Sc$_{2}$In$_{2}$Te$_{3}$Se [R$\bar{3}$m]; DFT (r2SCAN); bulk modulus 36 GPa
AcPb$_{3}$ [Cmcm]; DFT (r2SCAN); bulk modulus 46 GPa
Zr2Nb [P-3m1]; DFT (r2SCAN); bulk modulus 109 GPa
Sc$_{4}$AsSe$_{4}$ [I4/m]; DFT (r2SCAN); bulk modulus 67 GPa
Ta$_{6}$Si$_{5}$ [Ibam]; DFT (r2SCAN); bulk modulus 217 GPa
TiWSi4 [P4/mmm]; DFT (r2SCAN); bulk modulus 186 GPa
PbPoTe [Fmmm]; r2SCAN+rVV10; bulk modulus 41 GPa
CuAsS$_{2}$ [Pnma]; r2SCAN+rVV10; bulk modulus 46 GPa
skutterudite Ge$_{3}$Ir$_{2}$Se$_{3}$; DFT (r2SCAN); bulk modulus 120 GPa
half-Heusler HfIrBi [F$\bar{4}$3m]; r2SCAN+rVV10; bulk modulus 156 GPa
RbMn$_{4}$O$_{8}$ [P2$_{1}$/m]; DFT (r2SCAN); bulk modulus 132 GPa
K2Na2ZnAs2 [R-3m]; r2SCAN+rVV10; bulk modulus 19 GPa
Cs$_{2}$MnO$_{4}$ (cesium manganate) [Pnma]; r2SCAN+U; bulk modulus 26 GPa
Sc$_{3}$C$_{4}$ [P4/m]; DFT (r2SCAN); bulk modulus 134 GPa [experiment: Sc3C4 (P4/mnc): bulk modulus 144 GPa]
TaSi [Cmcm]; DFT (r2SCAN); bulk modulus 213 GPa
CdGa$_{2}$SnAs$_{4}$ [I$\bar{4}$]; r2SCAN+rVV10; bulk modulus 66 GPa
Bi$_{2}$O$_{2}$(TeO$_{3}$) [Aem2]; r2SCAN+rVV10; bulk modulus 54 GPa
YRuWO$_{6}$ [Pna2$_{1}$]; DFT (r2SCAN); bulk modulus 181 GPa
MgRh$_{2}$Se$_{4}$ [Fd$\bar{3}$m]; r2SCAN+rVV10; bulk modulus 92 GPa
MnS (manganese sulfide) [P6$_{3}$/mmc]; DFT (r2SCAN); bulk modulus 79 GPa [experiment: MnS (alabandite, Fm-3m): bulk modulus 81 GPa (XRD under pressure)]
ScAsS [P-3m1]; DFT (r2SCAN); bulk modulus 27 GPa
CdRh$_{2}$S$_{4}$ [Fd$\bar{3}$m]; DFT (r2SCAN); bulk modulus 110 GPa
beta-ditantalum nitride; DFT (r2SCAN); bulk modulus 302 GPa [experiment: Ta2N (phase not stated): bulk modulus 360 GPa]
V$_{5}$W$_{5}$Si$_{6}$ [Cm]; DFT (r2SCAN); bulk modulus 245 GPa
Y$_{2}$SbO$_{4}$(AsO$_{4}$) [P2/c]; DFT (r2SCAN); bulk modulus 151 GPa
NiSi(BO$_{3}$)$_{2}$ [R$\bar{3}$]; r2SCAN+U; bulk modulus 207 GPa
Ag$_{2}$MgSnSe$_{4}$ [I$\bar{4}$]; DFT (r2SCAN); bulk modulus 49 GPa
Cu$_{2}$AlO$_{2}$ [P$\bar{3}$m1]; DFT (r2SCAN); bulk modulus 167 GPa
Ga$_{4}$Si$_{3}$O$_{12}$ [I$\bar{4}$2d]; DFT (r2SCAN); bulk modulus 201 GPa
Cs$_{4}$BiFeO$_{6}$ [Pmmn]; r2SCAN+U; bulk modulus 45 GPa
calcium-ferrite-type CaGa2O4 [Pnma]; DFT (r2SCAN); bulk modulus 190 GPa
SnSO$_{4}$ (stannous sulfate) [P$\bar{1}$]; r2SCAN+rVV10; bulk modulus 29 GPa